Calculated properties

HSE06@PBE gives SnSiO4 in I-4m2 a calculated smallest valence-to-conduction band gap at the same k-point of 4.555 eV.

In the lab, H2CdO2 (Cm) shows a volume of 9.85 Å³/atom (diffraction). r2SCAN+D4 predicts that β-H<sub>2</sub>CdO<sub>2</sub> has an average volume per atom of 10 Å³/atom.

r²SCAN predicts that YGaAl<sub>2</sub>N<sub>4</sub> (yttrium gallium aluminum nitride) in C2/m (uniaxial [100] strain of +1%) (remark: doubtful) has a m<sub>h</sub>* (harmonic average over directions) of 0.494 m_0.

r²SCAN gives Sr<sub>3</sub>HfTi<sub>2</sub>O<sub>9</sub> (strontium hafnium titanium oxide) in P4/mmm ((110) in-plane biaxial strain of +0.8%) a unit-cell edge length a of 4.000 Å, a c-axis lattice parameter of 11.99 Å, a calculated density of 5.897 g cm⁻³, an average nearest-neighbor distance of 2.137 Å, a shortest Ti–X distance (X in the first shell) of 1.938 Å and a maximum first-shell Ti–neighbour separation r<sub>max</sub> of 2.000 Å.

GGA-PBEsol gives Ta3Ge2Si4 in C2 (-2% uniaxial strain along [100]) an average DOS within approximately ±0.2 eV of the Fermi level of 0.388 states/eV per atom.

GGA-PBE predicts that CuLaOSe in P4/nmm ((001) in-plane biaxial strain of -2%) has a total (electronic + ionic) dielectric constant of 21.

r²SCAN predicts that orthorhombic tridymite (SiO<sub>2</sub>) in C222<sub>1</sub> (uniaxial [100] strain of +0.8%) has a strain energy of 0.167 meV/atom and a tension-positive uniaxial stress of 0.450 GPa.

As measured, SrTiO3 (Pm-3m) has an electron mass of 1.5 mₑ (a cyclotron mass, at a low temperature, by quantum oscillations, on electron-doped single crystals). RPBE predicts that cubic SrTiO3 in Pm-3m (-4.5% biaxial strain in the (111) plane) has a conduction-band effective mass of 0.53 m_0.

GGA-PBEsol gives the Ru-Co compound Ru<sub>3</sub>Co in P-6m2 ((0001) in-plane biaxial strain of +2%) an average volume per atom of 13 Å³/atom.

GGA-PBEsol predicts that AlGaIn2SbAs3 in Pmm2, orthorhombic (under uniaxial strain of +2% in the [010] direction, other dimensions fixed) has a strain energy of 3.068 meV/atom and a tension-positive uniaxial stress of 1.968 GPa.

GGA-PBEsol gives Nb2VRe in P2/m (+2% uniaxial strain along [010]) a maximum first-shell Re–neighbour separation r<sub>max</sub> of 2.747 Å and an average transverse strain of -0.696 %.

PBE+U predicts that K<sub>6</sub>NiO<sub>4</sub> (potassium nickel oxide) in P6<sub>3</sub>mc has a unit-cell edge length a of 8.575 Å and a c-axis lattice parameter of 6.655 Å.